DFT results

| Compound | Space group | Case | Functional | Remark | Calculated direct band gap [eV] | expt. |
|---|---|---|---|---|---|---|
| Ge4SnS3Se2 | Imm2 | - | r2SCAN meta-GGA | doubtful: it relaxed to a cell whose proportions differ from the given one's by over 8% | 0.182 | - |
| Mg3ZnTe4 | P-43m | - | DD-RSH-CAM | - | 3.201 | - |
| In2PAs | R3m | +3% biaxial strain in (0001), no Poisson relaxation | optB86b-vdW | doubtful: the gap is so narrow that the bands may be crossed or inverted | 0.048 | - |
| Na2LiRhCl6 | R3 | [0001] axis strained uniaxially by +1.6% | HSE06 hybrid DFT | - | 3.736 | - |
| KTlS | P3m1 | - | QSGW | - | 3.083 | - |
| MgCd3S4 | P3m1 | - | HSEsol | - | 2.468 | - |
| Sr2AlO3H | I4mm | - | HSE12s | - | 6.190 | - |
| KScSe2 | R-3m | - | HISS | - | 3.638 | - |
| TiOsAl2 | F-43m | - | LAK | - | 0.529 | - |
| Ga2AlTe3 | C2/m | - | HSE06+D3(BJ) | - | 1.958 | - |
| ScZrTaO6 | P42nm | - | HSE06 hybrid DFT | - | 5.077 | - |
| NaLiRaSnSe4 | I-4 | +3.6% uniaxial strain along [001] | DD-PBE0 | - | 3.355 | - |
| InAl4As4Sb | R3m | - | r²SCANh | - | 1.561 | - |
| N | Cmcm | - | HSE06+D3 | - | 9.579 | N2 (Pa-3): optical gap = 8.5 eV (film, 6 K, VUV absorption) |
| In2B2O4SeS | Cm | - | DD-PBE0+SOC | - | 2.847 | - |
| InGaAl3N5 | R3m | - | DFT (PBEsol) | - | 1.086 | - |